{"compound": "GaAlNP", "space_group": "P3m1", "system": "(112̄0) surface plane, 10.6 Å slab", "method": "DFT (LDA)", "electron affinity [eV]": 4.91}
{"compound": "2H-GaP", "system": "(101̄0) surface plane, 13.2 Å slab", "lab value": "GaP (F-43m): electron affinity = 4 eV (300 K)", "method": "DFT-PBE", "electron affinity [eV]": 3.87}
{"compound": "ordered Mg₀.₇₅Zn₀.₂₅O", "space_group": "I4/mmm", "system": "(1 0 0) surface plane, 4.3 Å slab", "method": "DFT-PBE", "mean distance to the nearest neighbour [Å]": 2.121, "distance between the film's outermost nuclei [Å]": 2.332, "shortest distance between two atoms [Å]": 2.115}
{"compound": "VCrSe2", "space_group": "P-3m1", "method": "DFT-PBEsol", "remark": "not the ground state", "volume [Å³ per atom]": 16.6}
{"compound": "MnFePd₆", "space_group": "Fm3̄m", "method": "DFT (r2SCAN)", "density of states within about 0.4 eV of the Fermi level [states/eV per atom]": 0.659, "spin polarisation near the Fermi level [%]": -32.16, "largest spin moment on one atom [μB]": 4.181}
{"compound": "HfTiSi2", "space_group": "Pmn21", "method": "DFT-PBEsol", "density of states within about 0.4 eV of the Fermi level [states/eV per atom]": 0.348}
{"compound": "LaLuO3", "space_group": "P3m1", "system": "Hf substituting for Lu (site 2 of 3), 16.7% Hf", "method": "DFT-PBEsol", "lattice constant a [Å]": 3.737, "lattice constant c [Å]": 17.48, "mean distance from the doped site to its 4 nearest neighbours [Å]": 2.148, "change in volume per atom [%]": -1.108}
{"compound": "TaNbO5", "space_group": "Pm", "system": "Mo substituting for Ta, 1 in 4", "method": "DFT-PBEsol", "calculated widest gap near the Fermi level [eV]": 1.455, "calculated gap between filled and empty levels [eV]": 0.000}
{"compound": "Zr₃Ti₂Si₃", "space_group": "P6₃/mcm", "system": "W incorporated on the Ti sublattice (W_{Ti}), 1 in every 8 substituted", "method": "DFT-PBEsol", "substitution energy [eV]": 0.63}
{"compound": "CoFe", "space_group": "P2/c", "system": "(001) surface, 8.0 Å film", "method": "DFT (r2SCAN)", "remark": "doubtful: it includes the strain energy of another functional's geometry", "surface energy [J/m²]": 2.74}
{"compound": "TiWCN", "space_group": "P3m1", "method": "DFT-PBEsol", "net magnetic moment [μB per atom]": 0.11}
{"compound": "CdHgZnS₃", "space_group": "P3m1", "system": "neutral missing Zn atom (v_{Zn}) (site 1 of 2), 36-site supercell", "method": "DFT (r2SCAN)", "remark": "doubtful: the moment doesn't fit the electron count, so bands are partly filled on this k-mesh", "net spin moment of the cell [μB]": 1.555, "largest spin moment on one atom [μB]": 0.213}
{"compound": "3R-MoS₂", "system": "freestanding sheet, 4-layer slab", "method": "DFT (r2SCAN)", "calculated band gap [eV]": 0.98}
{"compound": "tetragonal GeS2", "space_group": "I-42d", "system": "(110) surface, 7.9 Å film", "method": "PBEsol+D3(BJ)", "remark": "doubtful: it includes the strain energy of another functional's geometry", "surface energy [J/m²]": 0.81}
{"compound": "NiS", "space_group": "Fm-3m", "system": "(001) surface, 4.7 Å film", "method": "DFT-PBE", "density of states within about 0.2 eV of the Fermi level [states/eV per atom]": 0.980}
{"compound": "α-Ti", "system": "(0001) surface plane, 11.5 Å slab", "method": "DFT-PBEsol", "density of states within about 0.2 eV of the Fermi level [states/eV per atom]": 1.421}
{"compound": "Bi₂Te₃", "space_group": "R3̄m", "lab value": "volume = 33.87 Å³/atom (diffraction)", "method": "r2SCAN+D3(BJ)", "volume [Å³ per atom]": 35.1}
{"compound": "GaBP₂", "space_group": "P4̄m2", "method": "SevenNet-0 (machine-learned potential)", "shear modulus (Hill average) [GPa]": 32.66, "Young's modulus (Hill average) [GPa]": 88.19, "Poisson's ratio (Hill average)": 0.350, "longitudinal speed of sound in a polycrystal [km/s]": 6.125, "transverse speed of sound in a polycrystal [km/s]": 2.942, "elastic Debye temperature [K]": 393.5}
{"compound": "Ru₄GeB", "space_group": "P4mm", "method": "PET-OMat-S (machine-learned potential)", "volume [Å³ per atom]": 13.3}
{"compound": "Ag₅Pb₂O₆", "space_group": "P3̄1m", "system": "neutral Pb-on-Ag antisite defect (Pb_{Ag}) (3-fold site), supercell size: 26 atoms, reference: pure elements", "method": "DFT (r2SCAN)", "formation energy [eV]": -0.44}
{"compound": "KLiNb2O6", "space_group": "C2", "method": "DFT (r2SCAN)", "remark": "doubtful: it includes the strain energy of another functional's geometry", "formation energy [eV per atom]": -2.76}
{"compound": "PbCdTe2", "space_group": "R-3m", "system": "neutral Te-on-Pb antisite, 28-atom cell, from the pure elements", "method": "DFT-PBEsol", "formation energy [eV]": 1.35}
{"compound": "FeSi-type RuSi", "space_group": "P2₁3", "system": "neutral Si-on-Ru antisite defect (Si_{Ru}), 32-site supercell", "method": "mBJ", "calculated gap between filled and empty levels [eV]": 0.000}
{"compound": "In₂Sc₃AlN₆", "space_group": "Cm", "method": "DFT-PBE", "volume [Å³ per atom]": 14.3}